First-principles data

* TiWAlC (P6_3mc, No. 186): PBEsol compression modulus 188 GPa
* Al3P2As (I-4m2, No. 119): PET-OMat-S (machine-learned potential) compression modulus 77 GPa
* pyrite FeS2: PBEsol compression modulus 183 GPa; vs lab value: bulk modulus = 147.9 GPa (pyrite, from elastic constants)
* TiPdGe (F-43m): LDA compression modulus 162 GPa
* GaF3 (R-3c, No. 167): PET-OMAD-S (machine-learned potential) compression modulus 36 GPa; vs lab value: bulk modulus = 28 GPa (powder, angle-dispersive X-ray diffraction up to 10 GPa)
* B2 TaMo: PBEsol compression modulus 249 GPa
* AlB2N2P (I-4m2, No. 119): PBE compression modulus 207 GPa
* AlSb (F-43m), +2.25% uniaxial strain along [111]: PBEsol compression modulus 51 GPa; vs lab value: unstrained AlSb (zincblende, F-43m): bulk modulus = 58 GPa
* Ta2WCN2 (P3m1, No. 156): SevenNet-0 (machine-learned potential) compression modulus 252 GPa
* zinc-blende InP (F-43m), at 6 GPa: PBEsol compression modulus 94 GPa; vs lab value: InP (zincblende, F-43m) at ambient pressure: bulk modulus = 72 GPa
* VNb2CN2 (P-6m2): r2SCAN compression modulus 310 GPa
* BAl2P2As (I-4m2): LDA compression modulus 101 GPa
* tetragonal PbTiO3 (P4mm, No. 99): PBEsol compression modulus 82 GPa; vs lab value: bulk modulus = 88 GPa (tetragonal perovskite, single crystal, Brillouin light scattering)
* Rh2CuAl (P4/mmm): LDA compression modulus 234 GPa
* Ga3AlP4 (P-4m2, No. 115): PBEsol compression modulus 85 GPa
* W3Ni (Pm-3m, No. 221): r2SCAN compression modulus 289 GPa
* AlB2N3 (Cmc2_1, No. 36): PBEsol compression modulus 308 GPa
* NbP (I4_1md, No. 109), at 6 GPa: PET-OMAD-S (machine-learned potential) compression modulus 203 GPa; vs lab value: NbP (I41md) at ambient pressure: bulk modulus = 207 GPa (synchrotron XRD in a diamond anvil cell)
* Ba2SeS (P4/mmm, No. 123): PBEsol compression modulus 43 GPa
* CdPb3F8 (Pm-3m): PET-OMAD-S (machine-learned potential) compression modulus 81 GPa
* zinc-blende BeSe (F-43m): LDA compression modulus 84 GPa; vs lab value: bulk modulus = 92.2 GPa
* LaCu2 (P6/mmm, No. 191): LDA compression modulus 83 GPa
* V3W (Fm-3m, No. 225): PET-OMAD-S (machine-learned potential) compression modulus 196 GPa
* AlB2-type TiB2: PET-OMAD-S (machine-learned potential) compression modulus 242 GPa; vs lab value: bulk modulus = 260 GPa (powder, high-pressure X-ray diffraction)
* SrTl (Pm-3m, No. 221): PBE compression modulus 24 GPa
* TiTaRe2 (P4mm): PET-OMat-S (machine-learned potential) compression modulus 242 GPa
* TaNbMo2 (P2/m, No. 10): MACE-MPA-0 (machine-learned potential) compression modulus 253 GPa
* Mg3ScB8 (P6/mmm, No. 191): PET-OMAD-S (machine-learned potential) compression modulus 162 GPa
* WSi (Pm-3m): PBEsol compression modulus 248 GPa
* B2 NiAl, at 7.5 GPa: PBEsol compression modulus 206 GPa; vs lab value: NiAl (Pm-3m) at ambient pressure: bulk modulus = 158 GPa
* NbHfCN (P4/mmm): PET-OMat-S (machine-learned potential) compression modulus 264 GPa
* Ir3RhAl4 (Im-3m, No. 229): PBEsol compression modulus 238 GPa